Computed values

DFT (PBEsol) gives wurtzite BeO (space group P63mc, no. 186) ((10-10) biaxial strain, ε∥ = +2%, ε⊥ = 0) a strain-induced change in total energy of 8.518 meV/atom and an avg. in-plane stress (+ = tension) of 10.02 GPa.
hybrid DFT (HSE06) predicts that NNiSi2SrZn (space group F222, no. 22) has a near-Fermi-level density of states (DOS, window half-width ≈ 0.4 eV) of 0.267 states/eV per atom, a highest zone-center phonon frequency of the computed cell of 989.4 cm^-1 and an energy relative to the composition-weighted average of SrNi2Si2N and SrZn2Si2N in their I4/mmm forms of 33.09 meV/atom.
hybrid DFT (HSE06) predicts that Pd2SrZr (space group P4/mmm, no. 123) has a near-Fermi-level density of states (DOS, window half-width ≈ 0.2 eV) of 0.555 states/eV per atom.
HSE12s predicts that IrO4W (space group I41md, no. 109) has a maximum spin magnetic moment on a single atom of 0.572 Bohr magnetons.
PET-OMAD-S (machine-learned potential) gives BaSb2SnZn (space group Cmc21, no. 36) (remark: without LO-TO splitting) a highest optical phonon frequency at Γ of 147 cm^-1.
DFT (r2SCAN) predicts that ordered HfSi1.5Ge0.5C2 (space group R3m, no. 160) (external pressure of 6 GPa) has a mean atomic volume of 14 Å^3/atom.
rVV10 gives MoPt2Se4Te2 (space group P-3m1, no. 164) a net magnetization of 0.3 μ_B/atom.
r²SCAN+SOC gives Cu2FeNi (space group I-4m2, no. 119) a net magnetization of 1.0 μ_B/atom.
DFT (r2SCAN) predicts that ordered Sr0.75Ca1.25NF (space group Cm, no. 8) has a static dielectric constant of 19.
DFT (r2SCAN) gives Fe2GaMn (space group Fm-3m, no. 225) (using the MnFe2Si cell parameters) a near-Fermi-level density of states (DOS, window half-width ≈ 0.2 eV) of 1.154 states/eV per atom, a ⟨vF⟩ of 1.775 10⁵ m/s, a spin polarisation in the vicinity of the Fermi level of -35.22 % and a maximum spin magnetic moment on a single atom of 2.196 Bohr magnetons.
GW (G₀W₀@r²SCAN) gives ordered ZnSe0.5Te0.5 (space group P3m1, no. 156) a theoretical lowest direct bandgap of 1.762 eV. Experiment gives ZnSe0.5Te0.5 (alloy, F-43m) a band gap of 2.12 eV.
optB88-vdW predicts that Se5SnTeW2 (space group Cm, no. 8) has a near-Fermi-level density of states (DOS, window half-width ≈ 0.4 eV) of 0.359 states/eV per atom.
DFT (PBEsol) predicts that L21 Co2MnSb (external pressure of 3 GPa) has a wavenumber of the lowest-lying optical phonon at the Brillouin zone centre (negative if imaginary) of 205.7 cm^-1.
rVV10 gives Ta3NbC2N2 (space group Pmm2) a mean atomic volume of 12 Å^3/atom.
r²SCAN+D3(BJ) predicts that ordered Mg0.5Hg0.5S (space group R-3m, no. 166) has a mean atomic volume of 24 Å^3/atom.
DFT (LDA) predicts that CuSiSr (space group P4/nmm, no. 129) has a mean atomic volume of 20 Å^3/atom.
hybrid DFT (HSE06) gives LaRh2B2C (space group I4/mmm) a ΔEf of -0.7 eV atom⁻¹.
hybrid DFT (HSE06) gives Ag3Sb (space group Pmmn) (+2.25% biaxial strain in the (010) plane) a near-Fermi-level density of states (DOS, window half-width ≈ 0.2 eV) of 0.142 states/eV per atom, a strain-induced change in total energy of 6.252 meV/atom and an avg. in-plane stress (+ = tension) of 2.114 GPa.
AM05 gives CuSr2Zn (space group R3m, no. 160) a mean atomic volume of 31 Å^3/atom.
DFT (r2SCAN) predicts that Zn2CdSe3 (space group I212121) has a theoretical Eg of 0.8 eV.
optB88-vdW gives AgHfPdSi2 (space group I-4m2, no. 119) a near-Fermi-level density of states (DOS, window half-width ≈ 0.2 eV) of 0.303 states/eV per atom.
SevenNet-0 (machine-learned potential) gives AlAs4Ga5P2 (space group R3, no. 146) (+3.6% [1-100] uniaxial strain) (remark: without LO-TO splitting) a highest optical phonon frequency at Γ of 364 cm^-1.
DFT (LDA) gives N2SnY (space group R-3m, no. 166) a mean atomic volume of 14 Å^3/atom.
MS-B86bl gives Bi4Cd2PbSn (space group I-4, no. 82) a near-Fermi-level density of states (DOS, window half-width ≈ 0.4 eV) of 0.233 states/eV per atom and an energy relative to the composition-weighted average of CdSnBi2 and CdPbBi2 in their I-42d forms of -0.351 meV/atom.
PBEsol+D3(BJ) gives CaLuOP (space group R-3m, no. 166) (remark: doubtful: it includes the strain energy of another functional's geometry) a ΔEf of -2.0 eV atom⁻¹.
MACE-MPA-0 (machine-learned potential) predicts that Al2RhRu2Ti (space group Cmmm, no. 65) has a mean atomic volume of 14 Å^3/atom.
SevenNet-l3i5 (machine-learned potential) gives InO4P (space group Cmmm, no. 65) a mean atomic volume of 10 Å^3/atom. In the lab, InO4P (Cmcm) shows a volume of 11.75 Å³/atom (diffraction).
hybrid DFT (HSE06) predicts that AgCuIn2Te4 (space group I-4) (at 1 GPa) has a mean atomic volume of 32 Å^3/atom.
DFT (PBEsol) predicts that fluorite-type Al2Pt (-2.4% [001] uniaxial strain) has a mean atomic volume of 17 Å^3/atom. As measured, unstrained Al2Pt (Fm-3m) has a volume of 17.20 Å³/atom (diffraction).
DFT (PBEsol) predicts that ZrSn5N8 (space group R-3m) has a wavenumber of the lowest-lying optical phonon at the Brillouin zone centre (negative if imaginary) of 80.98 cm^-1.
MS-B86bl predicts that ordered Sc2Mo0.5W0.5N4 (space group F222, no. 22) has a ΔEf of -1.0 eV atom⁻¹.
DFT (PBEsol) gives ZnAs (space group Pbca) (remark: without LO-TO splitting) a highest optical phonon frequency at Γ of 251 cm^-1.